PET-OMat-S (machine-learned potential) predicts that Mn4Pd3Cu in P4/mmm (remark: not the ground state) has a volume of 14.7 Å³/atom.
hybrid DFT (HSE06) gives SrPbMgO2ICl in Cm a volume of 23.8 Å³/atom.
vdW-DF-cx gives SrAgIn in Imm2 a volume of 26.8 Å³/atom.
DFT-PBEsol gives CuCd2As2O8 in P-1 a volume of 13.7 Å³/atom.
DFT (r2SCAN) gives La3PSe2 in C2/m a volume of 28.3 Å³/atom.
DFT (r2SCAN) gives InAl4P3As2 in R3m (at 1.5 GPa) a volume of 22.1 Å³/atom.
When PtSn (P63/mmc) is measured, the volume is 19.81 Å³/atom (diffraction). mBEEF predicts that NiAs-type PtSn has a volume of 19.7 Å³/atom.
r2SCAN+D3(BJ) predicts that HfZrSe3Te in P3m1 (-0.75% uniaxial strain along [1-100]) has a volume of 26.6 Å³/atom.
In experiments on MgP4 (P21/c) at ambient pressure, the volume is 19.46 Å³/atom (diffraction). DFT-PBEsol predicts that MgP4 in P21/c (at 2.5 GPa) has a volume of 18.6 Å³/atom.
hybrid DFT (HSE06) gives Mn2CdHgS3Se in Pm (remark: not the ground state) a volume of 24.9 Å³/atom.
r2SCAN+rVV10 predicts that ordered Mn2Ga0.5Al0.5 in Cmmm has a volume of 11.2 Å³/atom.
DFT (r2SCAN) predicts that Zn2InHgAl2 in P4mm has a volume of 18.8 Å³/atom.